Calculated properties

1. Ca3Al in P63/m: r²SCAN formation enthalpy -0.15 eV atom⁻¹
2. aluminium monoselenide (AlSe) in P6_3/mmc, temperature: 600, bands: hse06, carriers: holes, doping: 19: phonons at Γ and the response to a field (r²SCAN+rVV10) ε_static as supplied to AMSET 7.6, ħω_po 43 meV
3. orthorhombic yttrium trifluoride in Pnma: r²SCAN lattice contribution to the thermal conductivity along a at 300 K (Boltzmann transport, r2SCAN functional) 5.01 W/m-K, phonon thermal conductivity along b at 300 K from r²SCAN Boltzmann transport calculations 4.95 W/m-K, κL,c(300 K) from DFT (r2SCAN) + phonon BTE 3.16 W/m-K, phonon mean free path at which the normalized cumulative κL reaches 0.5 (BTE with r2SCAN, T = 300 K) 11.4 nm, lattice contribution to the thermal conductivity at 300 K (directional average, single isotope per element, r2SCAN + BTE) 4.37 W/m-K, r2SCAN BTE 4ph share of heat-carrying phonon scattering at T = 300 K 6.3 %
4. gamma-diindium triselenide in P6_1: r²SCAN+rVV10 with independent particles and HSE06's gap, at long wavelengths independent-particle birefringence Δn in the long-wavelength limit 0.085, independent-particle refractive index in the long-wavelength limit 2.62
5. α-gallium germanium telluride: HSE06 theoretical direct band gap 0.90 eV
6. SrNb7O9 in P4/mmm: r²SCAN shear modulus μ 126 GPa, E-modulus 316 GPa
7. Ba2AmZrO6 in P4/mmm: r²SCAN maximum local magnetic moment 4.48 μ_B, net magnetization 0.00 T
8. YGe64 in P-43m: r²SCAN magnetization M 0.00 μB/atom
9. MgFeGeO4 in Pnma: r²SCAN+U density 4.56 g/cm^3, E_compound − E_competing phases 27 meV per atom
10. indium(II) sulfide (InS) in R3m, gap: HSE06, wavelength: 1550, height: 310: an index that was given by hand (remark: with an index that was given by hand) minimum pitch between two waveguides at 1550 nm 1077 nm, maximum refractive index over all polarization directions at a wavelength of 1550 nm 3.28
11. TiTeS in P3m1: r²SCAN+D4 bulk modulus 30 GPa
12. Fe4CoSi in P4/mmm, (103) surface: r²SCAN E_surf 2.36 J m-2
13. Ti4C3S in P6_3/mmc: r²SCAN root-mean-square band velocity at EF 3.19 10⁵ m/s, a-axis plasma frequency 2.06 eV, unscreened plasma frequency along b 2.06 eV, c-axis plasma frequency 2.10 eV
14. akimotoite (MgSiO3) in R-3: r²SCAN clamped-ion dielectric permittivity ε(∞) 3.00, lowest zone-centre optical mode frequency 292 cm^-1, highest zone-centre phonon wavenumber with the longitudinal-optical (LO) correction 950 cm^-1, ω_min of the polar optical modes 336 cm^-1, birefringence in the static limit 0.02; vs measured: MgSiO3 (Pbca): electronic permittivity = 2.66 (along c, 60 K, polarised infrared reflectance)
15. Mg3CrN4 in Pmn2_1: r²SCAN shear modulus μ 60 GPa, E-modulus 156 GPa
16. AgCuHgSnTe4 in I-4: Boltzmann equation in r²SCAN+rVV10 coherence fraction κC/(κP + κC) at 300 K from r2SCAN BTE calculations 5.42 %, mean relative spectral width of the phonon modes at 300 K from Boltzmann transport theory at the r²SCAN level 4.08 %